{"formula": "Ca3LaPd2Zn4", "sg": "C2", "xc": "PBEsol", "density [g/cm³]": 5.687, "mean distance to the nearest neighbour [Å]": 2.734, "lattice constant a [Å]": 6.811, "lattice constant b [Å]": 9.245, "lattice constant c [Å]": 6.818, "β of the conventional cell [°]": 93.77}
{"formula": "tetragonal SnSi2", "sg": "I41/amd", "xc": "LDA", "volume [Å³ per atom]": 24}
{"formula": "orthorhombic MgHfCuZn", "sg": "Imm2", "xc": "HSE06", "volume [Å³ per atom]": 17}
{"formula": "cubic TaZrMo4", "sg": "F-43m", "xc": "HSE06", "density of states within about 0.2 eV of the Fermi level [states/eV per atom]": 0.430, "shear modulus (Hill average) [GPa]": 76.06, "Young's modulus (Hill average) [GPa]": 205.8, "elastic constant C11 [GPa]": 316.4, "elastic constant C12 [GPa]": 191.6, "elastic constant C44 [GPa]": 86.82}
{"formula": "Bi2S3", "sg": "P21/m", "case": "on the lattice of Bi2Se3", "xc": "r2SCAN", "calculated smallest direct gap [eV]": 1.606, "experimental value": "Bi2S3 (Pnma): smallest direct gap = 1.7 eV (electrodeposited film)"}
{"formula": "Ta2CN", "sg": "P3m1", "case": "-1% biaxial strain in the (0001) plane", "xc": "LDA", "calculated band gap [eV]": 0.0}
{"formula": "monoclinic Ag2ZnIn2Se4S", "sg": "Cm", "xc": "PBEsol", "lowest optical phonon at the zone centre (negative if imaginary) [cm⁻¹]": 24.66}
{"formula": "orthorhombic ordered Hg0.8Cd0.2Se0.8Te0.2", "sg": "Imm2", "xc": "PBEsol", "remark": "without LO-TO splitting", "highest zone-center phonon frequency [cm⁻¹]": 174}
{"formula": "monoclinic ordered Ba0.2Ca0.8Te", "sg": "C2/m", "xc": "PBEsol", "mean electronic relative permittivity": 6.818, "long-wavelength refractive index (mean over directions)": 2.611}
{"formula": "trigonal TiSnS4", "sg": "P3m1", "case": "-2% (0001) biaxial strain", "xc": "r2SCAN+rVV10", "calculated band gap [eV]": 0.5}
{"formula": "RhPt2Zn", "sg": "Cmmm", "case": "-3% biaxial strain in the (001) plane", "xc": "PBEsol", "density of states within about 0.2 eV of the Fermi level [states/eV per atom]": 0.786, "mean Fermi velocity [10⁵ m/s]": 4.807, "energy relative to the unstrained cell [meV/atom]": 37.36, "mean in-plane stress, positive in tension [GPa]": -13.35}
{"formula": "AlN", "sg": "Fm-3m", "xc": "HSE06+BSE", "refractive index at 589 nm with excitons": 2.383, "experimental value": "AlN (wurtzite, P63mc): refractive index = 2.2 (300 K)"}
{"formula": "WP2", "sg": "C2/m", "case": "-3% uniaxial strain along [100]", "xc": "PET-MAD-S 1.6 (machine-learned potential)", "volume [Å³ per atom]": 14, "experimental value": "unstrained WP2 (C2/m): volume = 14.60 Å³/atom (diffraction)"}
{"formula": "rhombohedral Sc4Au3In", "sg": "R-3m", "case": "+2% (10-10) biaxial strain", "xc": "PBEsol", "remark": "without LO-TO splitting", "highest zone-center phonon frequency [cm⁻¹]": 223}
{"formula": "rhombohedral ZnZrO3", "sg": "R-3", "xc": "SevenNet-0 (machine-learned potential)", "elastic constant C44 [GPa]": 23.11, "Poisson's ratio (Hill average)": 0.411, "longitudinal speed of sound in a polycrystal [km/s]": 5.835, "transverse speed of sound in a polycrystal [km/s]": 2.268, "elastic Debye temperature [K]": 333.1}
{"formula": "orthorhombic ordered GaP0.25As0.25Sb0.5", "sg": "Pmm2", "xc": "PBEsol", "shear modulus (Hill average) [GPa]": 35.02, "Young's modulus (Hill average) [GPa]": 88.11, "Poisson's ratio (Hill average)": 0.258, "Vickers hardness (empirical estimate) [GPa]": 5.288, "longitudinal speed of sound in a polycrystal [km/s]": 4.519, "transverse speed of sound in a polycrystal [km/s]": 2.581}
{"formula": "AlSiP", "sg": "Cm", "xc": "HSE06", "volume [Å³ per atom]": 20}
{"formula": "rhombohedral Ga4B3P7", "sg": "R3m", "xc": "PBEsol", "elastic constant C13 [GPa]": 50.01, "elastic constant C33 [GPa]": 263.3, "elastic constant C44 [GPa]": 65.94, "Poisson's ratio (Hill average)": 0.222, "Vickers hardness (empirical estimate) [GPa]": 10.99, "longitudinal speed of sound in a polycrystal [km/s]": 7.272}
{"formula": "orthorhombic ordered In0.75Al0.25P0.75Sb0.25", "sg": "Pmm2", "case": "lattice parameters set to In3AlAs3Sb values", "xc": "PET-OMat-S (machine-learned potential)", "remark": "without LO-TO splitting", "highest zone-center phonon frequency [cm⁻¹]": 328}
{"formula": "orthorhombic tridymite (SiO2)", "sg": "C2221", "xc": "DD-RSH-CAM", "calculated band gap [eV]": 11.0, "experimental value": "SiO2 (phase not stated): band gap = 9.0 eV (300 K)"}
{"formula": "rhombohedral NaBrCl2", "sg": "R-3m", "xc": "PBEsol", "volume [Å³ per atom]": 26}
{"formula": "tetragonal Ag2Au", "sg": "I4/mmm", "case": "+1% (001) biaxial strain", "xc": "PBEsol", "volume [Å³ per atom]": 17}
{"formula": "orthorhombic ZrNbGe2O8", "sg": "Immm", "case": "pressure: 5 GPa", "xc": "PET-OMat-S (machine-learned potential)", "lowest optical phonon at the zone centre (negative if imaginary) [cm⁻¹]": 125.0}
{"formula": "orthorhombic LaPd2Pt2Ag", "sg": "Imm2", "xc": "HSEsol", "calculated band gap [eV]": 0.0}
{"formula": "hexagonal KLuPo2", "sg": "P63/mmc", "xc": "r2SCAN", "remark": "without LO-TO splitting", "highest zone-center phonon frequency [cm⁻¹]": 146}
{"formula": "InGaTe2", "sg": "P3m1", "xc": "HSE06+D3(BJ)", "calculated smallest direct gap [eV]": 0.897}
{"formula": "tetragonal Zr5Zn", "sg": "P4/mmm", "xc": "WC", "density of states within about 0.2 eV of the Fermi level [states/eV per atom]": 1.325}
{"formula": "cubic ZrAuIn", "sg": "F-43m", "xc": "SCAN", "formation energy [eV per atom]": -0.8}
{"formula": "tetragonal Al2S2Te", "sg": "I41md", "xc": "r2SCAN", "remark": "doubtful: two programs disagree under PBEsol", "mean distance to the nearest neighbour [Å]": 2.336, "lattice constant c [Å]": 10.17}
{"formula": "tetragonal PtAuAl4", "sg": "P4/mmm", "xc": "optB88-vdW", "volume [Å³ per atom]": 18}
{"formula": "trigonal Cs2CoS2F", "sg": "P-3m1", "case": "uniaxially strained by +2.25% along [0001]", "xc": "r2SCAN", "mean transverse strain [%]": -0.453}
{"formula": "monoclinic Pd3PtTe4", "sg": "C2/m", "xc": "PBEsol", "density of states within about 0.4 eV of the Fermi level [states/eV per atom]": 0.517, "shear modulus (Hill average) [GPa]": 22.66, "Young's modulus (Hill average) [GPa]": 63.97, "highest zone-centre vibration of the computed cell [cm⁻¹]": 179.9, "energy of mixing from PdTe and PtTe in the P63/mmc structure [meV/atom]": -4.718, "Poisson's ratio (Hill average)": 0.412}